crystal & symmetry & system & theory & result & measured \\
\hline
Ti₆In₂C & P4/mmm & - & rev-vdW-DF2 & D(E) averaged from about 0.2 eV below to about 0.2 eV above E_F 1.153 states/eV per atom & - \\
ZnSn & Pm3̄m & - & DFT-r2SCAN & D(E) averaged from about 0.2 eV below to about 0.2 eV above E_F 0.430 states/eV per atom; Fermi-surface average of v_F 14.23 10⁵ m/s; unscreened plasma energy averaged over polarisation directions 11.65 eV; bulk resistivity × MFP, directional mean 5.908 10⁻¹⁶ Ω m² & - \\
InGa₄As₄P & Imm2 & - & DFT-PBEsol & calculated smallest direct gap 0.347 eV & - \\
Pb₄SnSSe₄ & R3m & - & BEEF-vdW & directional harmonic mean hole mass ⟨1/m_h*⟩⁻¹ 0.149 m₀ & - \\
Pb₂AlTaO₆ & R3̄ & - & DFT-HSE06 & formation energy -2.23 eV atom⁻¹ & - \\
Cs₄AuCuAs₂ & C2/m & at 6 GPa & DFT-r2SCAN & softest optical mode frequency at q = 0 (negative if unstable) 51.18 cm-1 & - \\
LiRhF₆ & R3̄ & - & SevenNet-l3i5 (machine-learned potential) & V/N 13.7 Å³ per atom & volume 12.33 Å³/atom (diffraction) \\
BaMg₂Zn₂ & C2/m & - & DFT-HSE06 & softest optical mode frequency at q = 0 (negative if unstable) 68.46 cm-1 & - \\